Computed values

When wurtzite cadmium telluride (P6_3mc, hexagonal) is calculated with PBE, the lowest optical-branch frequency at the BZ center (negative for an imaginary mode) is 28.15 cm-1.

We ran PBEsol on Nb1 Ni1 Si4 (R-3m, rhombohedral) and found that its calculated E_gap is 0.00 eV.

We ran PBE on ordered Ta0.4Nb0.6P (Amm2, orthorhombic) and found that its E_form is -1.00 eV atom⁻¹.

We ran PBE+D3(BJ) on ordered WS1.25Se0.75 (Pm, monoclinic) (+1% (001) biaxial strain) and found that its calculated E_gap is 0.81 eV.

We ran MACE-MPA-0 (machine-learned potential) on ordered Ba0.5Ca0.5TiO3 (P4/mmm, tetragonal) and found that its cell volume per atom is 12.4 A^3/atom.

We ran HSE06@PBE on MgZn3O4 (Amm2) (-1% uniaxial strain along [010]) and found that its calculated E_gap is 2.98 eV. When MgZn3O4 (alloy, P63mc) is measured, the band gap is 3.83 eV (film, optical absorption).

When germanium disulfide (I-42d, tetragonal) is calculated with PBE, the cell volume per atom is 25.4 A^3/atom. Experimentally, it has a volume of 22.88 Å³/atom (diffraction).

When Ag1 Li1 S6 Ta2 (Cmmm, orthorhombic) (external pressure of 1.5 GPa) is calculated with PET-OMAD-S (machine-learned potential), the cell volume per atom is 19.3 A^3/atom.

We ran PBEsol on Au1 Na1 O8 Re2 (I-4, tetragonal) (external pressure of 4.5 GPa) and found that its volume change is -8.316 %.

When ordered HgS0.6Se0.4 (R3m, rhombohedral) is calculated with LDA, the B_0 is 61 GPa.

We ran r2SCAN on BaO (P4/nmm) and found that its electron effective mass m* is 0.70 mₑ. When BaO (phase not stated) is measured, the electron mass is 0.86 m_e (500 to 700 K, polaron, Hall mobility).

We ran PBE on WCrN2 (P3m1) (remark: doubtful: it includes the strain energy of another functional's geometry) and found that its E_form is -0.29 eV atom⁻¹.

We ran PBEsol on CoAgAl2 (P4/mmm) and found that its mass density is 6.726 g/cm^3, its average distance from each atom to its closest neighbor is 2.540 angstrom, its lattice parameter along the a axis is 2.851 angstrom, its unit-cell parameter c is 6.706 angstrom and its mean Ag-site bond distance (CN = 14) is 2.901 angstrom.

When Ga3AsSb2 (Imm2) (+1% uniaxial strain along [010]) is calculated with PBEsol, the cell volume per atom is 26.8 A^3/atom.

We ran r2SCAN on Ge2 Pb1 Sn1 (Cm, monoclinic) and found that its mean Pb-site bond distance (CN = 4) is 2.723 angstrom.

When Al2 Cu1 Se4 (Fd-3m, cubic) (constrained to the CuCr2Se4 lattice) is calculated with WC (remark: doubtful), the near-Fermi-level density of states (DOS, window half-width ≈ 0.4 eV) is 0.445 states/eV per atom.

When BaSrCa2Sn2 (Pmn21) (+3.6% shear strain between [001] and [100]) is calculated with PBEsol (remark: doubtful: the gap is so narrow that the bands may be inverted), the hole effective mass m_h* harmonically averaged over directions is 0.372 mₑ.

When Ni1 Pt1 Si1 (F-43m, cubic) is calculated with r2SCAN, the cell volume per atom is 14.5 A^3/atom.

We ran PBE on Mn3NiCu2Al6 (P2/m) (at 6 GPa) and found that its lattice parameter along the a axis is 7.035 angstrom, its cell length b is 2.772 angstrom, its unit-cell parameter c is 8.332 angstrom, its mass density is 5.700 g/cm^3, its average distance from each atom to its closest neighbor is 2.520 angstrom and its minimum distance from Cu to its nearest neighbors is 2.544 angstrom.

When Ni1 P4 Si3 (I-42m, tetragonal) is calculated with PBEsol, the cell volume per atom is 17.2 A^3/atom. When it is measured, the volume is 17.22 Å³/atom (diffraction).

When Cu2 Hf1 O4 V1 (P4/mmm, tetragonal) is calculated with LDA (remark: doubtful: it includes the strain energy of another functional's geometry), the E_form is -1.86 eV atom⁻¹.

When SnZnO2 (Pm) is calculated with r2SCAN, the calculated direct gap E_g,dir is 0.765 eV.

We ran PBE+D3(BJ) on La1 Te6 Y1 (Amm2, orthorhombic) (+2.4% biaxial strain in (001), no Poisson relaxation) (remark: doubtful) and found that its near-Fermi-level density of states (DOS, window half-width ≈ 0.2 eV) is 0.304 states/eV per atom and its strain energy is 15.30 meV/atom.

When ordered Ga0.2Al0.8P0.4Sb0.6 (R3m, rhombohedral) is calculated with SCAN, the calculated direct gap E_g,dir is 0.547 eV.